crystal & space group & case & theory & ionization potential [eV] & lab value \\
\hline
Sr$_2$TiSnO$_6$ & No. 87 & (1 0 0) face, d$_{slab}$ = 5.6 Å & PBEsol & 5.51 & - \\
ScCdInO$_4$ & No. 160 & (11-20) face, d$_{slab}$ = 3.4 Å & LDA & 6.32 & - \\
KI & - & (001) film, about 10 Å thick, with Cs for the outermost K & PBEsol & 4.79 & - \\
t-ZrO$_2$ & - & (1 0 0) face, d$_{slab}$ = 7.2 Å & HSE06 & 7.06 & - \\
MoSe$_2$ & - & 2D sheet & PW91 & 5.40 & - \\
SnGeSeTe & R3m & (11-20) surface, 6.3 Å film & PBE & 4.47 & - \\
Hf$_4$S$_3$TeSe$_4$ & - & 2D sheet & PBE & 5.12 & - \\
CdZnTe$_2$ & No. 160 & (11-20) face, d$_{slab}$ = 9.0 Å & r2SCAN+D3(BJ) & 5.57 & - \\
Pd$_3$P$_2$S$_8$ & No. 164 & 2D sheet, 1 monolayer & PBE+D3(BJ) & 6.36 & - \\
SrCaTi2O6 & I-42m & (100) surface, 8.1 Å film & HSE06 & 7.16 & - \\
rutile TiO$_2$ & No. 136 & (1 1 0) face, d$_{slab}$ = 6.5 Å & PBE0+D3(BJ)-ATM & 8.98 & ionisation energy 8.2 eV ((110) face) \\
zinc-blende SiGe & - & (1 1 0) face, 7.8 Å layer with hydrogen surface passivation & HSE06@PBE & 4.93 & - \\